DFT results

At the HSE06@PBE level, a sheet of PbSn2O3 in Pmmn (1 layer) shows a calculated direct gap E_g,dir of 3.475 eV.

At the SCAN level, α-quartz silica shows a calculated direct gap E_g,dir of 6.746 eV. In the lab, SiO2 (P42/mnm) shows an optical gap of 8.75 eV (single crystal, 290 K, optical absorption threshold).

According to HSE06@PBE, a sheet of BN in Fmm2 (3 layers) has a calculated direct gap E_g,dir of 5.549 eV. In experiments on BN (hexagonal (layered), P63/mmc), the smallest direct gap is 6.42 eV (film, 300 K, photocurrent excitation spectroscopy).

At the revTPSS level, the (001) surface of rutile MgF2 in P42/mnm (7.7 Å film) shows a calculated direct gap E_g,dir of 6.255 eV. Experiment gives bulk MgF2 (P42/mnm) a band gap of 12.2 eV.

According to HSE06@PBE, the (1 0 0) face of ordered MgSn₀.₅Si₀.₅N₂ in #82 (4.7 Å thick film) has a calculated direct gap E_g,dir of 1.741 eV.

At the PBEsol level, the (0 1 0) face of Al₅InP₃As₃ in #8 (6.0 Å thick film) shows a calculated direct gap E_g,dir of 0.372 eV.

At the BLYP level, the (1 1 0) face of thortveitite-type lutetium pyrosilicate (16.0 Å thick film) shows a calculated direct gap E_g,dir of 4.135 eV. In experiments on bulk Lu2Si2O7 (C2/m), the optical gap is 7.15 eV (10 K, exciton peak in synchrotron VUV luminescence excitation).

At the rev-vdW-DF2 level, a sheet of alpha-SnSe in Pnma (2 layers) shows a calculated direct gap E_g,dir of 1.010 eV. In the lab, bulk SnSe (orthorhombic (GeS-type, Pnma)) shows a smallest direct gap of 1.07 eV (single crystal, 20 K, photoreflectance).

According to HSE06@PBE, rh-indium oxide has a calculated direct gap E_g,dir of 2.660 eV. When In2O3 (Ia-3) is measured, the band gap is 2.61 eV.

According to PBE0@PBE, the (0 1 0) face of GeSi₂N₄ in #11 (4.4 Å thick film) has a calculated direct gap E_g,dir of 2.788 eV.

According to PW91, ScAlN2 in P4/mmm has a calculated direct gap E_g,dir of 0.720 eV.

At the HSEsol level, chalcopyrite cadmium germanium arsenide shows a calculated direct gap E_g,dir of 0.366 eV. In experiments on CdGeAs2 (I-42d), the band gap is 0.57 eV.

At the PBEsol level, the (010) surface of cerussite (PbCO3) in Pnma (10.5 Å film) shows a calculated direct gap E_g,dir of 3.370 eV. Measurements on bulk PbCO3 (Pnma) find a band gap of 4.4 eV.

At the HSE06@PBE level, the (11-20) face of LiGaAsI in #160 (6.2 Å thick film) shows a calculated direct gap E_g,dir of 1.610 eV.

At the PBEsol level, the (001) surface of PbHfO3 in Pnma (11.6 Å film) shows a calculated direct gap E_g,dir of 2.408 eV. In experiments on bulk PbHfO3 (perovskite, Pbam), the band gap is 3.4 eV (optical measurement).

According to HSE06@PBE, ordered KCl₀.₅I₀.₅ in #166 has a calculated direct gap E_g,dir of 5.005 eV.